Simulation summary

CuAu-ordered In₀.₅Ga₀.₅P by hybrid DFT (HSE06) → calculated smallest direct gap 1.792 eV [measured: In0.5Ga0.5P (alloy, F-43m): band gap 1.85 eV (direct)]
CaH₂O₂, 2D form, -1.5% in-plane biaxial strain by DFT (PBEsol) (remark: doubtful) → calculated smallest direct gap 4.428 eV
rhombohedral In₆O₁₂W (R3̄), +4.5% isotropic strain within the (0001) plane by DFT (LDA) → calculated smallest direct gap 1.849 eV
S₄SnZr, 2D form, using the ZrSnSe₄ cell parameters by PW91+SOC → calculated smallest direct gap 0.727 eV
B2 rubidium iodide by GW (G₀W₀@PBE) → calculated smallest direct gap 5.696 eV [measured: RbI (rocksalt, Fm-3m): band gap 6.1 eV]
Cd2V2O7 (C2/m), -3.6% biaxial strain in the (001) plane, other dimensions held by DFT (PBEsol) → calculated smallest direct gap 2.316 eV
Ga₆S₃Se₂Te, 2D form, -0.8% uniaxial strain along the shortest lattice vector by HSE06@PBE → calculated smallest direct gap 2.694 eV
LiAsF6 (R-3), -1.6% biaxial strain in the (0001) plane by PBE0@PBE → calculated smallest direct gap 9.071 eV
trigonal O₂SeSr₃ (P3̄m1) by GW (G₀W₀@PBE) → calculated smallest direct gap 3.203 eV
lonsdaleite (carbon), -3% isotropic strain within the (101̄0) plane by PW91 → calculated smallest direct gap 4.375 eV [measured: unstrained C (diamond, Fd-3m): smallest direct gap 7.3 eV (298 K)]
zinc-blende hafnium carbide, under uniaxial strain of +1.5% in the [001] direction by HSE06@PBE → calculated smallest direct gap 0.984 eV
Ga4SbP3 (P-43m) by GW (G₀W₀@PBE) → calculated smallest direct gap 0.882 eV
trigonal Ge₂Te₅Y₂ (P3̄m1), -3% isotropic strain within the (0001) plane by rev-vdW-DF2 → calculated smallest direct gap 0.952 eV
BAlAsN (P3m1) by hybrid DFT (HSE06) → calculated smallest direct gap 1.215 eV
rhombohedral AlGaO₃ (R3c), using the InAlO₃ cell parameters by DFT (r2SCAN) → calculated smallest direct gap 3.470 eV [measured: AlGaO3 (alloy, R-3c): band gap 6.45 eV (film, XPS energy-loss onset)]
B3 aluminum phosphide by hybrid DFT (HSE06) → calculated smallest direct gap 4.192 eV [measured: smallest direct gap 3.62 eV (zincblende, 298 K)]